ZrAl2SrO6 (I-42m); HSE06; calculated direct band gap 4.342 eV
4H-silicon carbide, +3.6% equibiaxial strain in (0001), other strain components zero; GW (G0W0@PBE); calculated direct band gap 4.072 eV; vs observed: unstrained SiC (3C, F-43m): smallest direct gap 6.0 eV (298 K)
W3MoS6Se2 (Cm), uniaxial strain ε = +1.6% along [001]; GFN1-xTB (tight binding); calculated direct band gap 1.896 eV
ZrTiO4 (zirconium titanate) (P2_1/m), external pressure of 9 GPa; PBEsol; calculated direct band gap 2.918 eV; vs observed: ZrTiO4 (alloy, Pbcn) at ambient pressure: band gap 3.65 eV (diffuse reflectance at room temperature)
B3N2P (Imm2); GFN1-xTB (tight binding); calculated direct band gap 3.877 eV
Mg2AsI (R3m); HSE06@PBE; calculated direct band gap 1.568 eV
Zr2SrBaO6 (P4/mmm), +1.5% equibiaxial strain in (001), other strain components zero; PBE0@PBE; calculated direct band gap 6.012 eV
AlIn2Sb3 (I-4m2), +1% equibiaxial strain in (001), other strain components zero; GLLB-SC; calculated direct band gap 0.481 eV
CaHBr (P63/mmc); LDA; calculated direct band gap 3.192 eV
InGaN2 (P3m1); PBE+D3; calculated direct band gap 0.362 eV; vs observed: In0.5Ga0.5N (alloy, wurtzite, P63mc): band gap 1.75 eV (film, 295 K, optical absorption)
HgPbSeTe (P6_3mc); LDA (VWN); calculated direct band gap 0.597 eV
RbLi2Sb (Fm-3m); PBE+D4; calculated direct band gap 1.531 eV
ZrO2 (P42/nmc); LDA; calculated direct band gap 4.026 eV; vs observed: ZrO2 (tetragonal, P42/nmc): smallest direct gap 5.87 eV (film, nanostructure, 5 nm layers in Al2O3 nanolaminate, Al2O3 absorption subtracted, optical transmission and reflection)
Al2PSb (R3m), (0001) in-plane biaxial strain of +1%; GW (G0W0@PBE); calculated direct band gap 1.084 eV
AlGaLu2O6 (R3); r2SCAN; calculated direct band gap 5.338 eV
Mg2AsCl (P3m1), (0001) in-plane biaxial strain of -2.4%; HSE06@PBE; calculated direct band gap 1.788 eV
Zr3HfO8 (P-4m2), +2% biaxial strain in the (001) plane; HSE06@PBE; calculated direct band gap 5.858 eV
BN (boron nitride), two-dimensional (2D) nanosheet, strained +0.75% along both in-plane axes; PBE; calculated direct band gap 4.609 eV
HgCdS2 (P-4m2), keeping the CdHgSe2 lattice; r2SCANh; calculated direct band gap 0.966 eV
β-zinc pyrovanadate, external pressure of 6 GPa; LDA; calculated direct band gap 2.058 eV
Sr3GeS (P3m1), (0001) in-plane biaxial strain of +1%; AM05; calculated direct band gap 0.676 eV
TiO2 (titanium dioxide) (P3_121); HSEsol; calculated direct band gap 5.218 eV; vs observed: TiO2 (anatase, I41/amd): smallest direct gap 3.98 eV (experiment quoted from earlier work)
YAlN2 (P3m1); HSE06+D3(BJ); calculated direct band gap 3.667 eV
GeSi2O6 (C222), uniaxial strain ε = +3% along [001]; PBEsol; calculated direct band gap 4.516 eV